DFT-PBEsol gives a (010) slab of Ge2N2O (Cmc2_1) (slab thickness = 8.7 Å) an ionisation energy of 6.6 eV. DFT-PBEsol gives Ir2AlSi2 (P-3m1) a mean density of states in a window of roughly ±0.4 eV centred on EF of 0.224 states/eV per atom. revPBE+D3(BJ) predicts that Hg2ZnTe3 (Imm2) (remark: doubtful: it includes the strain energy of another functional's geometry) has a formation energy of -0.1 eV atom⁻¹. EAM (force field) gives NiCuAl3 (P-3m1) a polycrystalline shear modulus in the Voigt-Reuss-Hill approximation of 10.41 GPa, a modulus of elasticity (Hill average) of 30.04 GPa, an elastic stiffness constant C11 of 104.3 GPa, an elastic stiffness constant C12 of 98.44 GPa, an elastic stiffness constant C13 of 64.18 GPa and an elastic stiffness constant C33 of 124.9 GPa. DFT-HSE06 predicts that ordered PbS0.5Se0.5 (R-3m) has a calculated E_gap of 0.9 eV. Experiment gives PbS0.5Se0.5 (alloy, Fm-3m) a band gap of 0.33 eV (300 K). DFT (LDA) gives neutral Co on the Si site in LiMgPdSn-type MnFeCoSi (32-atom supercell) (remark: doubtful) a mean density of states in a window of roughly ±0.4 eV centred on EF of 1.058 states/eV per atom and a net spin magnetic moment per cell of 31.18 Bohr magnetons. r²SCAN+SOC predicts that the (11-20) surface of AuInSn (R-3m) (4.7 Å film) (remark: doubtful) has a mean density of states in a window of roughly ±0.2 eV centred on EF of 0.453 states/eV per atom. DFT-r2SCAN predicts that a (001) slab of scheelite-type CaZnF4 (slab thickness = 11.0 Å) has an ionisation energy of 8.6 eV. DFT-PBE gives a (11-20) slab of ordered Sr0.5Ca0.5CuSb (P-3m1) (slab thickness = 4.5 Å) an ionisation energy of 4.0 eV. DFT-PBE predicts that a (110) slab of zinc blende BP (F-43m) (slab thickness = 9.6 Å) has a surface energy of 2.0 J/m². DFT-PBE predicts that a (11-20) slab of ZnSiSe3 (R3c) (slab thickness = 12.9 Å) (remark: doubtful: the cells may differ in a second way, such as a distortion that only some of them made, so their differences needn't come from the stated change) has an electron affinity (EA) of 3.9 eV. HSE06@PBE gives a sheet of BiSbTe3 an electron affinity (EA) of 4.1 eV. DFT-PBE predicts that neutral N on the C site in TiNb2CN2 (P-3m1) (24-atom supercell) has an avg. 1NN radial relaxation around the defect (+ outward, − inward) of 0.063 angstrom and a displacement d_max of the most displaced host atom of 0.068 angstrom. DFT-PBEsol gives ordered Sc0.5In0.5N (R-3m) a static dielectric constant ε0 of 43. DFT-PBEsol predicts that a (110) film of AlN (approximately 9 Å thick, with Ga on the outermost Al sites) has a mean nearest-neighbour (NN) spacing of 1.985 angstrom, a thickness excluding van der Waals radii of 7.159 angstrom and a nearest-neighbor distance between a substituted site and the rest of the film of 2.023 angstrom. MACE-MPA-0 (machine-learned potential) predicts that Nb2Mo3 (C2/m) has a formation energy of -0.1 eV atom⁻¹. DFT-r2SCAN predicts that As at the Si position (next to 3 Hf, 2 Si and 4 Ti) in ordered Hf0.5Ti0.5Si (Pmn2_1) (1 of 16 replaced) has an a of 3.711 angstrom, a b-axis length of 6.688 angstrom, a c-axis length of 5.127 angstrom, a ⟨dNN⟩ (dopant site, 9-fold coordination) of 2.663 angstrom and a relative change in volume per atom of 0.388 %. MACE-MPA-0 (machine-learned potential) predicts that ordered Al0.5Ga1.5NP (Pm) has a formation energy of -0.4 eV atom⁻¹. r²SCAN+rVV10 predicts that a (110) slab of MoReS2Te2 (Imm2) (slab thickness = 5.0 Å) has an E_vac − EF of 4.8 eV. DFT-PBEsol predicts that a (001) film of CsCl (approximately 14 Å thick, with Tl on the outermost Cs sites) has a mean nearest-neighbour (NN) spacing of 3.109 angstrom, a thickness excluding van der Waals radii of 9.796 angstrom and a nearest-neighbor distance between a substituted site and the rest of the film of 3.007 angstrom. GLLB-SC predicts that neutral Ge on the Pb site in PbGe2SeTe2 (P3m1) (24-atom supercell) has a calculated largest Eg near the Fermi energy of 0.991 eV and a calculated occupied-unoccupied gap of 0.991 eV. BLYP gives a (110) slab of fcc In (slab thickness = 6.8 Å) (remark: doubtful) a mean density of states in a window of roughly ±0.2 eV centred on EF of 0.710 states/eV per atom. DFT-PBE gives ordered Ga0.5Al0.5As0.5Sb0.5 (P3m1) a formation energy of -0.2 eV atom⁻¹. r²SCAN+rVV10 predicts that a sheet of 3R-MoSe2 (layer number N = 1) has a directionally averaged hole effective mass (harmonic mean) of 0.599 m0. DFT-PBE predicts that a (001) slab of Fe2NiO3 (I4/mmm) (slab thickness = 6.5 Å) has a total magnetic moment per atom of 1.7 Bohr magnetons per atom. PET-OMAD-S (machine-learned potential) predicts that ordered SnS1.5Se0.5 (R-3m) has an elastic stiffness constant C44 of 23.09 GPa, a Poisson's ratio (Voigt–Reuss–Hill average) of 0.227, an isotropic aggregate VP of 3.931 km/s, a polycrystalline shear wave velocity of 2.337 km/s and a Debye temperature derived from elastic moduli of 268.3 K. DFT (LDA) gives a neutral As-site vacancy in ordered AlSb0.5As0.5 (P-4m2) (32-atom supercell) (remark: doubtful) a net spin magnetic moment per cell of 0.245 Bohr magnetons and a maximum atom-resolved spin moment of 0.029 Bohr magnetons. rev-vdW-DF2 gives the (100) surface of Ru5Rh2 (C2/m) (13.2 Å film) an E_vac − EF of 5.0 eV. DFT-r2SCAN predicts that a (111) slab of vacancy-ordered double perovskite Cs2TeCl6 (Fm-3m) (slab thickness = 6.2 Å) has an electron affinity (EA) of 3.2 eV. DFT-PBE predicts that N at the C position (next to 6 Ta) in HfTa3C4 (Pm-3m) (1 of 16 replaced) has a mean density of states in a window of roughly ±0.4 eV centred on EF of 0.308 states/eV per atom. PET-OMAD-S (machine-learned potential) gives a (010) slab of ordered Hf0.25Ti0.75N (C2/m) (slab thickness = 7.7 Å) a surface energy of 2.9 J/m². DFT-HSE06 predicts that a (11-20) slab of ordered MgS0.5Se0.5 (P3m1) (slab thickness = 10.3 Å) has a calculated E_gap of 3.9 eV.